Measurements on TiO2 (rutile, P42/mnm) find a highest zone-centre phonon of 826 cm⁻¹ (B2g, highest Raman-active mode). According to PBEsol, titanium dioxide (P3_221) (remark: without LO-TO splitting) has a highest zone-center phonon frequency of 975 cm-1.
At the PET-MAD-S 1.6 (machine-learned potential) level, Hf1 Si4 Ta1 Zr2 (Pmmm) shows a formation energy of -0.42 eV/atom.
At the PBE level, Ag1 Cl6 Rb2 Sc1 (P4/mmm) (+3% strain along the [110] axis, no transverse cell relaxation) shows a hole mass (harmonic mean over directions) of 0.840 m_e.
At the LDA level, Pt1 Si1 V1 (F-43m) shows a density of states within about 0.2 eV of the Fermi level of 0.883 states/eV per atom, a mean Fermi velocity of 1.760 10⁵ m/s, a spin polarisation near the Fermi level of 79.49 % and a largest spin moment on one atom of 0.822 μB.
When GeSe (Pnma) at ambient pressure is measured, the volume is 22.91 Å³/atom (diffraction). At the r2SCAN level, rock-salt GeSe (Fm-3m) (at 1 GPa) shows a volume of 21.8 Å³/atom.
According to r2SCAN, As3 Ga4 P1 (Amm2) (-3% equibiaxial strain in (001)) has a longest distance from P to its first shell of neighbours of 2.371 Å and a strain normal to the (001) plane of 2.517 %.
At the PBEsol level, Al2PAs (P-4m2) shows a density of 3.070 g/cm³, a mean distance to the nearest neighbour of 2.405 Å, a lattice constant a of 3.943 Å, a lattice constant c of 11.12 Å and a mean distance from the Al site to its 4 nearest neighbours of 2.413 Å.
According to PBEsol, WMoCo6 (P-6m2) (+0.5% biaxial strain in the (0001) plane) has a strain normal to the (0001) plane of -0.299 %.
At the PBEsol level, ScAlZrO5 (Amm2) (at 6 GPa) shows a calculated smallest direct gap of 4.329 eV.
According to LDA, Cd3 Se1 Te2 (P3m1) has a lowest optical phonon at the zone centre (negative if imaginary) of 28.35 cm⁻¹.
According to PBE, C3 Mo3 Nb1 Si1 (Immm) has a formation energy of 0.28 eV/atom.
At the PBE+D4 level, monoclinic lithium carbonate (under biaxial strain of -2.25% in the (100) plane, other dimensions fixed) (remark: doubtful) shows a hole mass (harmonic mean over directions) of 5.640 m_e.
At the SevenNet-l3i5 (machine-learned potential) level, F3 Li2 Na1 (P2_1/m) shows a shear modulus (Hill average) of 27.24 GPa, a Young's modulus (Hill average) of 68.09 GPa, a highest zone-centre vibration of the computed cell of 520.6 cm⁻¹ and an energy relative to the P2/m order of -16.04 meV/atom.
At the PBEsol level, Ge1 O4 Sn1 (P2_1/c) (-1.6% equibiaxial strain in (001)) (remark: without LO-TO splitting) shows a highest zone-center phonon frequency of 737 cm-1.
According to LDA, a nanosheet of Hf1 S1 Se1 (ε_biax = -0.5% in plane) has an energy relative to the unstrained cell of 0.882 meV/atom and a mean in-plane stress, positive in tension of -0.498 N/m.
At the PBE0@PBE level, Nb1 O6 Rb2 Ta1 (Pm) (with the lattice vectors of K2TaNbO6) shows a calculated smallest direct gap of 4.697 eV.
According to HSE06@PBE, Ge1 O8 Si2 Sn1 (Cmm2) (+2.4% [100] uniaxial strain) has a calculated smallest direct gap of 4.213 eV.
According to PBE, magnesium tin nitride (P3m1) (under biaxial strain of -3% in the (0001) plane, other dimensions fixed) (remark: without LO-TO splitting) has a highest zone-center phonon frequency of 675 cm-1.
At the WC level, TiMoN (P3m1) (remark: doubtful: it includes the strain energy of another functional's geometry) shows a formation energy of -0.99 eV/atom.
According to PBE, O6 Re1 W1 (P4/mmm) (-1.5% equibiaxial strain in (110)) has a density of states within about 0.2 eV of the Fermi level of 0.165 states/eV per atom and a mean in-plane stress, positive in tension of -6.860 GPa.
At the PBEsol level, C1 Ge7 (C2/m) (+0.75% equibiaxial strain in (001)) shows a volume of 20.1 Å³/atom.
According to PBE, Cr1 Mo1 N2 (Cc) (remark: doubtful) has a volume of 9.2 Å³/atom.
According to PBE+U, Cs1 F6 Rb1 V1 (Cmcm) has a volume of 18.7 Å³/atom.
According to PBE, Bi2O2Te (I4/mmm) has a bulk modulus of 71 GPa.
According to PW91, a nanosheet of Mo1 Nb1 S4 (remark: doubtful: it includes the strain energy of another functional's geometry) has a formation energy of -0.98 eV/atom.
At the PET-OMat-S+D3(BJ) (machine-learned potential) level, Ca1 F2 Na2 O1 (P4/mmm) (+1% equibiaxial strain in (001)) shows a volume of 16.8 Å³/atom.
According to PBE0@PBE, GeSi2O6 (C222) (at 6 GPa) has a calculated smallest direct gap of 7.571 eV.
According to PET-OMat-S (machine-learned potential), Bi1 Dy1 Pt1 (F-43m) has a lowest optical phonon at the zone centre (negative if imaginary) of 109.8 cm⁻¹.
At the r2SCAN level, In1 N6 Sc4 Y1 (Cm) (-4.5% [010] uniaxial strain) shows a lattice constant a of 10.42 Å, a lattice constant b of 4.405 Å, a lattice constant c of 6.609 Å, a density of 5.400 g/cm³, a mean distance to the nearest neighbour of 2.201 Å and a shortest distance from N to its first shell of neighbours of 2.186 Å.
At the rVV10 level, W (Im-3m) (-1.5% biaxial strain in the (001) plane) shows a density of states within about 0.2 eV of the Fermi level of 0.450 states/eV per atom, a mean Fermi velocity of 7.979 10⁵ m/s, an energy relative to the unstrained cell of 12.11 meV/atom and a mean in-plane stress, positive in tension of -8.309 GPa.
At the PBE+D3 level, Sr2HgGa2O6 (R-3m) (remark: doubtful: it includes the strain energy of another functional's geometry) shows a formation energy of -1.70 eV/atom.
At the PBE level, hexagonal tungsten disilicide (P6_222) (remark: doubtful: the gap is so narrow that the bands may be crossed or inverted) shows a calculated smallest direct gap of 0.644 eV.